| Compound | Space group | Case | Theory | Result | lab value |
|---|---|---|---|---|---|
| VHfS₃Se | - | free-standing 2D crystal | LDA | enthalpy of formation -1.16 eV atom⁻¹ | - |
| YAlO3 | R-3c | - | PBE | atomic volume 10.4 A^3/atom | YAlO3 (P63/mmc): volume = 12.34 Å³/atom (diffraction) |